formula; symmetry; case; experimental value; method; remark; work function φ [eV]
(10-10) hcp cadmium surface; P63/mmc, No. 194; 10.2 Å film; Cd (P63/mmc): work function 4.08 eV; PBE+D3; -; 3.88
Bi4Sb2Te9; -; neutral Sb vacancy in a sheet, 30-atom cell; -; r²SCAN; doubtful: the cell, or its vacuum, may be too small for this result; 5.40
(11-20) trigonal HfN3NbZr surface; P3m1, No. 156; 8.0 Å film; -; GGA-PBE; -; 3.36
(100) orthorhombic AlSi2Y2 surface; Immm, No. 71; 6.1 Å film; -; r²SCAN; -; 3.65
(10-11) hexagonal BaTl2 surface; P63/mmc, No. 194; 8.0 Å film; -; DFT-LDA; -; 3.40
(10-10) hexagonal AsW surface; P63mc, No. 186; 7.9 Å film; -; revPBE; -; 4.37
(11-20) O3-sodium cobalt oxide surface; R-3m, No. 166; 8.8 Å film; -; revPBE; -; 2.89
(110) cubic NiSiV surface; F-43m, No. 216; 9.7 Å film; -; optB88-vdW; -; 4.89
CoNi3Si4; -; (100)-oriented film, about 8 Å thick (on the ordered crystal's own axes); -; MS2; -; 5.15
(11-20) trigonal CMoTi surface; P3m1, No. 156; 4.5 Å film; -; GGA-PBE; -; 3.08
CoNiSi4; -; (11-20)-oriented film, about 9 Å thick ({110} on the underlying cubic axes); -; r²SCAN; -; 5.07
(11-20) trigonal FeNiPt surface; P3m1, No. 156; 6.6 Å film; -; r²SCAN; -; 4.57
Ir (iridium); -; (001) face, 7.7 Å film; work function 5.67 eV (fcc, single crystal, (001) face); GGA-PBE; -; 5.60
(11-20) hexagonal MoN2Ta surface; P63/mmc, No. 194; 4.4 Å film; -; rev-vdW-DF2; -; 4.22
(11-20) rhombohedral Al5Ni2 surface; R-3m, No. 166; 4.3 Å film; -; GGA-PBE; -; 4.41
rock-salt YSb; Fm-3m; (001) surface, 18.3 Å film; -; GGA-PBE; -; 4.17
rhombohedral BrHg2P; R3m, No. 160; atomically thin sheet, 1 layer; -; PBE+D3(BJ); doubtful; 3.86
W2Re; Fmmm; (001) surface, 19.8 Å film; -; GGA-PBEsol; -; 5.06
NbS4V; -; atomically thin sheet; -; GGA-PBEsol; doubtful; 5.55
BaSn; Cmcm; (001) surface, 14.2 Å film; -; MS2; -; 3.00
(11-20) θ-tantalum nitride surface; P-6m2, No. 187; 4.4 Å film; TaN (phase not stated): work function 4.3 eV (film, approximate, gate metal); r²SCAN; -; 4.31
TiFe; Pm-3m; (110) surface, 16.5 Å film; -; DFT-LDA; -; 4.52
AlCl3 (aluminum chloride); -; Cd replacing Al in a sheet, 1 in 8; -; r²SCAN; -; 8.06
(110) orthorhombic Co2NiSi6 surface; Immm, No. 71; 12.2 Å film; -; DFT-LDA; -; 5.13
Ti2SiGe; P-6m2; (010) surface, 7.0 Å film; -; GGA-PBEsol; -; 3.46
(11-20) rhombohedral Al6Ni surface; R-3m, No. 166; 4.2 Å film; -; DFT-LDA; -; 4.36
Cu (copper); -; (111) face, 10.3 Å film; work function 4.85 eV ((111) face); GGA-PBE; -; 4.44
(001) orthorhombic nickel monosilicide surface; Pnma, No. 62; 5.5 Å film; NiSi (Pnma): work function 4.82 eV; AM05; -; 4.14
(10-10) hcp zinc surface; P63/mmc, No. 194; 6.9 Å film; Zn (P63/mmc): work function 4.24 eV (average of many determinations); GGA-PBE; -; 4.21
(11-20) rhombohedral GaInTe2 surface; R-3m, No. 166; 6.3 Å film; -; GGA-PBE; -; 4.23
(010) orthorhombic GeMoSi3W surface; Amm2, No. 38; 9.1 Å film; -; GGA-PBE; -; 4.28
(100) orthorhombic AlAsScV surface; Pmn21, No. 31; 3.7 Å film; -; BLYP; -; 3.41